First-principles data

rhombohedral HfTaC2 in R-3m
functional: r2SCAN
modulus of rigidity (G): 220 GPa
elastic modulus: 529 GPa
experiment: HfTaC2 (alloy, Fm-3m): Young's modulus 549 GPa (95.7% dense)

cubic Ru2VSi in Fm-3m
functional: r2SCAN
modulus of rigidity (G): 149 GPa
elastic modulus: 378 GPa

rhombohedral Li5BrCl4 in R-3m
functional: r2SCAN
modulus of rigidity (G): 22 GPa
elastic modulus: 55 GPa

orthorhombic BaLu2Te4 in Pnma
functional: r2SCAN+rVV10
modulus of rigidity (G): 26 GPa
elastic modulus: 65 GPa